Simulation summary

Within PBE+D3, an isolated sheet of zinc indium sulfide (ZnIn2S4) (remark: doubtful) is found to have a work function of 6.44 eV.
Within GGA-PBE, trigonal lead zinc oxide (PbZnO2) (space group P3_121) is found to have an energy of formation of -1.14 eV/atom.
Within PET-OMat-S+D3(BJ) (machine-learned potential), 2H-SnS2 (space group P-3m1) is found to have a highest zone-centre vibration of the computed cell of 336.2 cm⁻¹.
rhombohedral SnSb2Te4 (space group R-3m) was studied in rev-vdW-DF2, where its lattice constant a equals 4.370 Å, its lattice constant c equals 41.44 Å, its density equals 6.343 g/cm³, its mean distance to the nearest neighbour equals 3.084 Å and its mean spacing of the layers equals 13.81 Å. Experimentally, it has a = 4.298 Å (300 K, hexagonal setting, synchrotron powder XRD) and a density of 6.493 g/cm³ (trigonal, calculated from lattice parameters).
Within PBE+D3(BJ), an isolated sheet of monoclinic ordered WS0.5Se1.5 (space group P2/m) (1 layer) is found to have a mean electron mass of 0.48 m_e.
The (110) face of tetragonal MoGeSi (space group I4mm) (4.6 Å film) was studied in GGA-PBEsol, where its mean distance to the nearest neighbour equals 2.517 Å, its distance between the film's outermost nuclei equals 2.553 Å and its shortest distance between two atoms equals 2.468 Å.
Within PW91, the (001) surface of brezinaite (Cr3S4) (space group C2/m) (16.2 Å film) is found to have a surface energy of 1.41 J/m2.
CaAgP (space group P-62m) was studied in PBE+D3(BJ) (remark: doubtful: it includes the strain energy of another functional's geometry), where its energy of formation equals -0.84 eV/atom.